Computed values

Compound & Space group & Case & Functional & Remark & Result & lab value \\
\hline
CdHgAsI & R3m & +2.25% biaxial strain parallel to (11-20), zero out-of-plane strain & PBE & - & elastic strain energy 4.501 meV/atom; average of the two in-plane principal stresses (tension taken as positive) 0.854 GPa & - \\
GaS & F-43m & - & PBE+D3(BJ) & - & density of electronic states g(E) within roughly 0.2 eV on either side of the Fermi level 0.778 states/eV per atom; mean magnitude of the group velocity on the Fermi surface 3.778 10⁵ m/s; total-energy difference E − E_P-6m2 451.1 meV/atom & - \\
Au5Pd3Sn8 & P-3m1 & biaxially strained by +0.75% in the (0001) plane & PBEsol & - & density of electronic states g(E) within roughly 0.4 eV on either side of the Fermi level 0.392 states/eV per atom; elastic strain energy 1.054 meV/atom; average of the two in-plane principal stresses (tension taken as positive) 1.022 GPa & - \\
BaVO2S & Pmm2 & ferromagnetic (100) sheets with alternating magnetization & r²SCAN+rVV10 & - & net spin moment 0.00 μ_B/atom & - \\
In2PBi & R3m & -2.4% uniaxial strain along [11-20], other dimensions held & vdW-DF & - & density of electronic states g(E) within roughly 0.2 eV on either side of the Fermi level 0.200 states/eV per atom; mean magnitude of the group velocity on the Fermi surface 3.584 10⁵ m/s; elastic strain energy 3.289 meV/atom; uniaxial stress (+ tensile, − compressive) -1.304 GPa & - \\
L12 Ni3Mn & - & - & PBE & - & frequency of the lowest Γ-point optical mode (negative values denote imaginary frequencies) 207.7 cm⁻¹ & - \\
Pb2SSe & R-3m & - & PBEsol & - & C33 81.20 GPa; C44 49.30 GPa; isotropic Poisson ratio (VRH) 0.267; longitudinal wave velocity of the polycrystalline aggregate 3.497 km/s; shear sound speed (polycrystalline) 1.973 km/s; Debye temperature (elastic) 217.7 K & - \\
MgZnO2 & R-3m & -2% uniaxial strain along [0001] & PBEsol+D3(BJ) & - & volume 9.2 Å³ per atom & - \\
LuGaAl2O6 & Cm & - & PBEsol & - & volume 11.2 Å³ per atom & - \\
ordered Cd0.1Zn0.9 & Amm2 & biaxially strained by -0.75% in the (001) plane & WC & doubtful: the k-mesh, or the interpolation on it, may be too coarse & density of electronic states g(E) within roughly 0.2 eV on either side of the Fermi level 0.221 states/eV per atom & - \\
AuCuCd2Pb2 & F222 & +3% uniaxial strain parallel to [001] & PBE & doubtful & average strain perpendicular to the loading direction -0.783 % & - \\
As2Te2S & R3m & - & PBE+D3(BJ) & doubtful: the result may have an error that comes from the set-up or the analysis & average distance from the As site to its first coordination shell 2.806 Å & - \\
TiW2B6 & R-3m & on the lattice of TiMn2B6 & PBE & - & average nearest-neighbor distance ⟨dNN⟩ 1.913 Å; mean distance between the tungsten site and the 12 closest atoms 2.315 Å & - \\
MgCu2 & Fd-3m & under 20 GPa pressure & RPBE & without LO-TO splitting & highest Γ-point phonon frequency 400 cm⁻¹ & - \\
TiSi3O8 & I-42d & I-4 ordering & MACE-MPA-0 (machine-learned potential) & - & total energy with respect to the P-4m2-ordered phase -13.97 meV/atom & - \\
RuPt2Ni & P4/mmm & -2.4% uniaxial strain parallel to [110] & PET-OMAD-S (machine-learned potential) & - & elastic strain energy 10.33 meV/atom; uniaxial stress (+ tensile, − compressive) -10.79 GPa & - \\
Na4Ni2O5 & Fddd & - & PBE+U & - & volume 11.9 Å³ per atom & - \\
Mg6SeSTe4 & C222 & - & r2SCAN & - & formation enthalpy -1.20 eV/atom & - \\
WTiO4 & Cmmm & -2.4% uniaxial strain parallel to [001] & PBE & - & lattice parameter along the a axis 6.732 Å; lattice parameter b 6.976 Å; unit-cell edge length c 2.806 Å; D_calc 7.453 g cm⁻³; average nearest-neighbor distance ⟨dNN⟩ 1.990 Å; minimum first-shell distance around O 1.972 Å & - \\
InLiO & P4/mmm & +3% biaxial strain in the (110) plane & PET-OMAD-S (machine-learned potential) & - & volume 13.5 Å³ per atom & - \\
P-gold monobromide & - & - & PBE+D3 & - & electron band mass 0.57 mₑ & - \\
stannite Cu2HgGeS4 & I-42m & biaxially strained by -1% in the (001) plane & SevenNet-0 (machine-learned potential) & - & volume 20.4 Å³ per atom & unstrained Cu2HgGeS4 (I-42m): volume = 19.84 Å³/atom (diffraction) \\
PbZn2SSe2 & P-3m1 & - & revPBE & - & calculated band gap 0.00 eV & - \\
ordered Cd0.25Hg0.25Zn0.5S & P3m1 & biaxially strained by -1% in the (10-10) plane & Stillinger-Weber (force field) & - & elastic strain energy 1.996 meV/atom; average of the two in-plane principal stresses (tension taken as positive) -1.466 GPa & - \\
ordered CuIn0.5Al0.5Te2 & I-4 & - & PBE+D3 & without LO-TO splitting & highest Γ-point phonon frequency 300 cm⁻¹ & - \\
NbC (niobium(IV) carbide) & P6_3/mmc & at the lattice parameters of NbN & r2SCAN & - & density of electronic states g(E) within roughly 0.2 eV on either side of the Fermi level 0.515 states/eV per atom; mean magnitude of the group velocity on the Fermi surface 4.531 10⁵ m/s & - \\
Ge2Ga2Se5 & P-3m1 & under 6 GPa pressure & rev-vdW-DF2 & - & lattice parameter along the a axis 3.749 Å; unit-cell edge length c 14.88 Å; D_calc 6.230 g cm⁻³; average nearest-neighbor distance ⟨dNN⟩ 2.601 Å; minimum first-shell distance around Ga 2.485 Å; longest Ga–neighbour distance in the first coordination sphere 2.767 Å & - \\
wurtzite Si0.5Ge0.5 & - & - & PBE & - & total-energy difference E − E_Cm 22.09 meV/atom & - \\
Sc2TlBi3 & P-6m2 & - & BLYP & - & density of electronic states g(E) within roughly 0.2 eV on either side of the Fermi level 0.710 states/eV per atom & - \\
Tl2Te5 & I4/m & biaxially strained by -0.8% in the (110) plane & PET-OMat-S+D3(BJ) (machine-learned potential) & - & elastic strain energy 0.667 meV/atom; average of the two in-plane principal stresses (tension taken as positive) -0.395 GPa & - \\
PbSiGe2 & P-4m2 & - & revTPSS & - & calculated band gap 0.00 eV & - \\
Ti2VMn2Zn3 & Amm2 & +2% biaxial strain in the (001) plane & revPBE & doubtful & net spin moment 0.46 μ_B/atom & - \\